Calculated properties

[r2SCAN] B2 NiAl (No. 221): average DOS within approximately ±0.4 eV of the Fermi level = 0.439 states/eV per atom
[PBEsol] Cs2TeO2F4 (C2/m), N substituting for O, 1 in 8: substitution energy = 4.92 eV
[PBEsol] RuNiCuAl₂ intermetallic (No. 107), (100) surface plane, film 7.4 angstroms in thickness: surface energy per unit area = 2.55 J/m²
[r2SCAN] sodium silver zirconium sulfide (NaAg₃ZrS₄) (No. 215): B0 = 35 GPa
[HSE06] Mn₅FePt₂Ni₈ intermetallic (No. 2) (remark: doubtful: it includes the strain energy of another functional's geometry): heat of formation = -0.22 eV per atom
[r²SCAN+D3(BJ)] HfSnS3Se (Pm): lattice parameter a = 6.015 angstrom, lattice parameter b = 3.668 angstrom, unit-cell edge length c = 6.409 angstrom, ρ = 5.548 g cm⁻³, mean nearest-neighbour distance = 2.557 angstrom, mean interatomic distance between tin and its 6 nearest neighbouring atoms = 2.597 angstrom
[r2SCAN] Ta10Ga6N (P-31m), Cd substituting for Ga, 1 in 12: substitution energy = 2.35 eV
[PBEsol] cesium lithium manganese oxide (Cs₂LiMnO₄) (No. 36), Cl on the O site (ClO) (site 2 of 3), 1 out of 16: net spin magnetic moment per cell = 9 Bohr magnetons, largest single-site spin moment (m_max) = 2.134 Bohr magnetons
[LDA] rock-salt CdO: V/N = 12.7 Å3/atom; vs expt.: volume 12.94 Å³/atom (diffraction)
[HISS] lithium thallium chloride (Li₂TlCl₃) (No. 71), (010) surface plane, film 12.8 angstroms in thickness: electron affinity χ = 2.63 eV
[SevenNet-0+D3(BJ) (machine-learned potential)] SnGe4SiN8 (F-43m), neutral N vacancy (next to 3 Ge and 1 Si), 28-atom cell, from the pure elements: E_f = 2.48 eV
[r2SCAN] manganese nickel arsenide (MnNi₁₄As) (No. 123), neutral Mn on the Ni site (MnNi) (site 2 of 5), 32-atom supercell, elemental reference states: E_f = -0.81 eV